With DFT (PBEsol), we obtain for BaCuCrS3 in P21/m, no. 11 a formation energy per atom of -1.10 eV atom⁻¹.

Calculations on Cs2ZnSnTe2Se2 in C2, no. 5 with DFT (PBEsol) yield a V/N of 34.2 A^3/atom.

Calculations on the (10-10) face of TiIr3 in P63/mmc, no. 194 (film 9.5 angstroms in thickness) with HISS (remark: doubtful) yield an electronic DOS in a window of about ±0.2 eV centered on the Fermi energy of 0.471 states/eV per atom.

Calculations on Be substituting for Si in CrB-type ScSi in Cmcm (1 in 14) with DFT (PBEsol) yield an electronic DOS in a window of about ±0.4 eV centered on the Fermi energy of 0.557 states/eV per atom.

With r2SCAN+SOC, we obtain for In on the Si site (In_Si) in Hf4SiN2 in Cmcm, no. 63 (1 out of 4) (remark: doubtful: it includes the strain energy of another functional's geometry) a ΔE_sub of 1.96 eV.

With r2SCAN meta-GGA, we obtain for the (001) surface of IrPt in I41/amd (15.5 Å film) an electron work function of 5.71 eV.

Calculations on rutile-type PdF2 in P42/mnm, no. 136 with DFT (PBEsol) yield a V/N of 13.5 A^3/atom. When PdF2 (P42/mnm) is measured, the volume is 13.87 Å³/atom (diffraction).

Calculations on the (11-20) face of Sr2AuN in R-3m, no. 166 (film 5.7 angstroms in thickness) with r2SCAN meta-GGA yield an avg. NN distance rNN of 2.623 Å, a film thickness t from the outermost nuclear positions of 4.330 Å and a shortest nearest-neighbor distance of 2.352 Å.

Calculations on the (100) face of BaAu2GaAl in P4/nmm, no. 129 (film 9.2 angstroms in thickness) with HISS yield an electronic DOS in a window of about ±0.2 eV centered on the Fermi energy of 0.550 states/eV per atom.

With r2SCAN meta-GGA, we obtain for MgHgPb2P4 in I-4, no. 82 a V/N of 26.7 A^3/atom.

With PBEsol+SOC, we obtain for Re substituting for Se in β-indium(II) selenide (doped with 25% rhenium) (remark: doubtful) a net spin magnetization integrated over the cell of 0.181 Bohr magnetons, a max. atomic spin moment ms of 0.051 Bohr magnetons and a largest absolute orbital contribution to an atom's magnetic moment of 0.004 Bohr magnetons.

Calculations on neutral Au on the Ca site (Au_Ca) in CaAuAl in Pnma, no. 62 (24-atom cell, chemical potentials of the pure elements) with rev-vdW-DF2 (remark: doubtful: it includes the strain energy of another functional's geometry) yield a formation energy of 1.45 eV.

Calculations on the (010) face of Cd4ZnS3Se2 in Cm, no. 8 (film 8.2 angstroms in thickness) with HSE06 hybrid DFT yield a surface energy σ of 0.34 J/m^2.

With DFT-LDA, we obtain for MnCo2In in Fm-3m, no. 225 a theoretical band gap of 0.00 eV.

Calculations on a neutral missing Y atom (v_Y) in Y2Rh3Cu in R-3m, no. 166 (24-atom cell, chemical potentials of the pure elements) with DFT (PBEsol) yield a formation energy of 2.38 eV.

Calculations on Ru on the Sn site (Ru_Sn) in stannite-type Cu2HgSnTe4 (1 out of 4) with HSE06 hybrid DFT (remark: doubtful: it includes the strain energy of another functional's geometry) yield a ΔE_sub of 1.42 eV.

With HSE03, we obtain for a film with its surfaces parallel to the (010) planes of SrAg2In5 (slab thickness of about 12 Å, indexed in the ordered cell, In atoms nearest the surface replaced with Pb) an electron work function of 3.66 eV.

With DFT (PBEsol), we obtain for the (010) surface of RuIr2Co in Cm (4.0 Å film) an electron work function of 4.85 eV.

Calculations on the (010) face of Cd2P3I in C2/c, no. 15 (film 13.9 angstroms in thickness) with r2SCAN+D3(BJ)+SOC (remark: doubtful: it includes the strain energy of another functional's geometry) yield a surface energy σ of 0.96 J/m^2.

Calculations on Zn on the Ga site (Zn_Ga) in K2LiGaF6 in Fm-3m, no. 225 (1 out of 4) with DFT (PBEsol) yield a net spin magnetization integrated over the cell of 1 Bohr magnetons and a max. atomic spin moment ms of 0.247 Bohr magnetons.

Calculations on a neutral missing Pt atom (v_Pt) (site 1 of 5) in Pt5Se7Te3 in P3m1, no. 156 (45-atom host supercell) with r2SCAN+D3(BJ) yield an electronic DOS in a window of about ±0.4 eV centered on the Fermi energy of 0.280 states/eV per atom.

Calculations on the (100) face of β-BiFeO3 in Pnma, no. 62 (film 8.3 angstroms in thickness) with DFT (PBEsol) (remark: not the ground state) yield an electronic DOS in a window of about ±0.2 eV centered on the Fermi energy of 0.505 states/eV per atom and a spin polarization near the Fermi level of -61.78 %.

With r2SCAN+SOC, we obtain for Sr on the Ca site (Sr_Ca) in BaCaAg2Zn2 in C2/m, no. 12 (1 out of 4) an electronic DOS in a window of about ±0.4 eV centered on the Fermi energy of 0.646 states/eV per atom.

Calculations on Sn7C in P-43m, no. 215 with DFT (PBEsol) yield a V/N of 29.3 A^3/atom.